Crystal & Symmetry & System & Theory & Computed band gap [eV] & observed \\
\hline
Sc4Mn4Si3Ge & Pm & - & HSE06 & 0.00 & - \\
S1 Sb3 Te1 & P2/m & 1/1 superlattice & WC & 0.00 & - \\
intermetallic IrAl$_5$ & P4/mmm & - & HSE06 & 0.00 & - \\
lithium copper aluminum selenide LiCuAl$_2$Se$_4$ & I$\bar{4}$ & - & DD-PBE0 & 2.95 & - \\
SnAt2 & - & sheet, two layers, parallel, At over Sn & HSE06 & 1.95 & - \\
As1 In1 S1 Zn1 & R3m & - & EV93 & 0.66 & - \\
iridium ruthenium oxide IrRuO$_4$ & P2$_1$/c & 1/1 superlattice & revTPSS & 0.00 & - \\
Ge2SeTe & - & sheet & HSE06 & 1.05 & - \\
rubidium silver gold carbide Rb$_2$AgAuC$_4$ & Pmmm & 1/1 superlattice & GW (G₀W₀@r2SCAN) & 3.90 & - \\
intermetallic LiPd$_2$ & Fd$\bar{3}$m & - & HSE06 & 0.00 & - \\
As2 La1 P2 Sc3 & Cmmm & 1/1 superlattice & BEEF-vdW & 0.00 & - \\
ZrNbMo2Si2 & Pmn21 & - & HSE06 & 0.00 & - \\
niobium diselenide (NbSe$_2$) & R3m & - & v2-sregTM & 0.00 & NbSe2 (P63/mmc): band gap = 0 eV (a metal, no gap) \\
calcium disilicide (CaSi$_2$) & I4$_1$/amd & - & HSE06 & 0.00 & band gap = 0 eV (a metal, no gap) \\
titanium tin oxide TiSnO$_4$ & P2/c & 1/1 superlattice & LDA (VWN) & 2.57 & - \\
Bi2 Cs3 Rb1 Sb2 Sn4 & Cm & 1/1 superlattice & HSE06 & 0.33 & - \\
Ag2 Br1 I1 & - & isolated sheet, 2L, θ = 180°, I-over-hollow registry & SCAN & 1.57 & - \\
B1 O4 W1 & I$\bar{4}$ & - & GGA-PBEsol & 0.00 & - \\
MgCu2-type ZrV$_2$ & - & - & HSE06 & 0.00 & band gap = 0 eV (a metal, no gap) \\
Be1 Cd1 Mg1 S1 Se2 & Pmn2$_1$ & 2/2 superlattice & GW (G₀W₀@HSE06) & 3.34 & - \\
Na2NiCuAs2 & P-6m2 & - & OFR2 & 0.00 & - \\
cesium potassium niobium nitride CsKNb$_2$N$_4$ & F$\bar{4}$3m & - & HSE06 & 2.64 & - \\
cobalt iridium silicide CoIr$_2$Si$_2$ & P$\bar{3}$m1 & - & AM05 & 0.00 & - \\
cesium potassium vanadium nitride CsKV$_2$N$_4$ & F$\bar{4}$3m & - & DD-RSH-CAM & 1.23 & - \\